Calculated properties

| compound | space group | functional | volume [Å³ per atom] | experiment |
|---|---|---|---|---|
| DyFe4Si2 | Pnnm, No. 58 | DFT-r2SCAN | 14.2 | - |
| Sc2PbP | R-3m | DFT-r2SCAN | 22.3 | - |
| Ag2NiF6 | P4_2/mnm, No. 136 | DFT-r2SCAN | 13.3 | - |
| Cu2GaBS4 | I-4 | r2SCAN+rVV10 | 16.1 | - |
| Ba2CaO3 | P-3m1, No. 164 | DFT-r2SCAN | 18.6 | - |
| Sc4CoNi2 | I4/mmm | DFT-r2SCAN | 17.0 | - |
| ScNiH4 | Cmc21 | DFT-r2SCAN | 7.1 | - |
| orthorhombic perovskite SrPbO3 | - | DFT-r2SCAN | 14.8 | volume = 14.54 Å³/atom (diffraction) |